Within GGA-PBE, Mn2Fe3Ni5 (P2/m, #10) (-1.5% biaxial strain in the (001) plane) is found to have a volume per atom of 12 A^3/atom.
PbCd2F6 (I4/mmm, #139) (-1.5% biaxial strain in the (001) plane) was studied in PET-MAD-S 1.6 (machine-learned potential), where its volume per atom equals 14 A^3/atom.
In3PAsSb (Cm, #8) (+3% uniaxial strain along [100]) was studied in r²SCAN, where its volume per atom equals 30 A^3/atom.
Within GGA-PBEsol, YSc2InN4 (Pmm2, #25) is found to have a volume per atom of 12 A^3/atom.
B1 HfC was studied in revPBE, where its volume per atom equals 13 A^3/atom.
ordered Sc0.25In0.75N (Pm-3m, #221) (-2.4% uniaxial strain along [111]) was studied in GGA-PBE, where its volume per atom equals 13 A^3/atom.
Within MACE-MPA-0 (machine-learned potential), Tl4PbI6 (Pbam) is found to have a volume per atom of 43 A^3/atom. In experiments on it, the volume is 39.36 Å³/atom (diffraction).
Pb2CdF6 (I4/mmm, #139) was studied in r2SCAN+rVV10, where its volume per atom equals 15 A^3/atom.
hexagonal InGaO3 (P6_3/mmc, #194) (+1.5% uniaxial strain along [0001]) was studied in GGA-PBEsol, where its volume per atom equals 12 A^3/atom. Measurements on unstrained InGaO3 (P63/mmc) find a volume of 11.42 Å³/atom (diffraction).
cubic double perovskite Sr2NiMoO6 (at 4.5 GPa) was studied in GGA-PBE, where its volume per atom equals 12 A^3/atom. When Sr2NiMoO6 (I4/m) at ambient pressure is measured, the volume is 12.16 Å³/atom (diffraction).
HfNF (F-43m, #216) was studied in PET-MAD-S 1.6+D3(BJ) (machine-learned potential), where its volume per atom equals 11 A^3/atom.
ordered Ga0.75Al0.25As (Cm, #8) was studied in DFT-LDA, where its volume per atom equals 22 A^3/atom.